Simulation summary

Formula  Symmetry  System  Functional  Remark  Volume per atom [Å³/atom]  experiment
Zr₂CoCu  Pm, monoclinic  uniaxial strain ∥ [001]: +1.5%  SevenNet-l3i5 (machine-learned potential)  -  17  -
HfRhGe  P-62m  -  r2SCAN  -  16  -
SnGeSiN₄  Pm, monoclinic  +2% isotropic strain within the (001) plane  PET-OMAD-S (machine-learned potential)  -  13  -
Zn₄SnSiO₈  F4̄3m, cubic  -  SevenNet-0+D3(BJ) (machine-learned potential)  -  11  -
Al₃Ga₃N₄As₂  P3m1, trigonal  -  PBEsol  -  14  -
GaAl2PAs2  P3m1  at 4.5 GPa  GFN1-xTB (tight binding)  -  21  -
AgInSe₂  I4/mcm, tetragonal  -  PW91  -  24  AgInSe2 (I-42d): volume = 27.00 Å³/atom (diffraction)
LiCuCl₂  P4/mmm, tetragonal  -  PBEsol  -  16  -
In₂GaTe₂Se  Immm, orthorhombic  uniaxial strain ∥ [010]: -1.5%  PBEsol  -  26  -
h-ScN  P6₃/mmc, hexagonal  -  PBE  -  14  ScN (Fm-3m): volume = 11.46 Å³/atom (diffraction)
Pb₅SiC₂  P3m1, trigonal  +1.5% isotropic strain within the (0001) plane  PBEsol  -  23  -
wurtzite InN  -  +1% isotropic strain within the (0001) plane  GFN1-xTB (tight binding)  -  18  unstrained InN (P63mc): volume = 15.39 Å³/atom (diffraction)
LaScAl₂O₆  Imm2, orthorhombic  uniaxial strain ∥ [001]: +0.5%  PET-OMat-S (machine-learned potential)  -  11  -
ZnIn₄SnN₆  Cm, monoclinic  -  PBE  -  15  -
MgSn₅O₆  Cm, monoclinic  -  SevenNet-l3i5+D3(BJ) (machine-learned potential)  -  17  -
Fe₄Co₃Ni  Pmm2, orthorhombic  +1% isotropic strain within the (010) plane  SevenNet-l3i5 (machine-learned potential)  -  11  -
MoB2  P63/mmc  at 8 GPa  PBEsol  -  9  MoB2 (P6/mmm) at ambient pressure: volume = 8.14 Å³/atom (diffraction)
GeSiO₄  I4̄, tetragonal  -  rigid-ion Morse (force field)  doubtful  19  -
Cu  Fm3̄m, cubic  -  PBEsol  -  11  volume = 11.58 Å³/atom (diffraction)
L12 Pt₃Al  -  uniaxial strain ∥ [110]: +3%  PET-OMat-S (machine-learned potential)  -  15  -
Sr2HfTiO6  P4/mmm  at 4 GPa  PBEsol  -  13  -
rock salt LaP  -  -  PBE  -  28  volume = 27.18 Å³/atom (diffraction)
TaVF  Cm  -  LDA  -  13  -
FeRu  P4/mmm, tetragonal  uniaxial strain ∥ [100]: +0.5%  r²SCAN+rVV10  doubtful  12  -
GeSi7  Amm2  at 4.5 GPa  Tersoff (force field)  -  19  -
forsterite (Mg₂SiO₄)  Pnma, orthorhombic  -  PET-OMat-S+D3(BJ) (machine-learned potential)  -  10  volume = 10.34 Å³/atom (296 K, diffraction)
HgCdSe2  P3m1  at 1 GPa  Stillinger-Weber (force field)  -  27  -
rutile FeF2  P42/mnm  -  r2SCAN  -  12  volume = 12.17 Å³/atom (diffraction)
w-BN  -  -  PBEsol+D3(BJ)  -  6  BN (F-43m): volume = 5.91 Å³/atom (diffraction)
LaYAl2O6  R32  -1% uniaxial strain along [0001]  SevenNet-l3i5+D3(BJ) (machine-learned potential)  -  11  -
stishovite (SiO₂)  -  -  optB88-vdW  -  8  volume = 7.77 Å³/atom (300 K, diffraction)
PtRu2GaAl2  Cmmm  -  PBE  -  14  -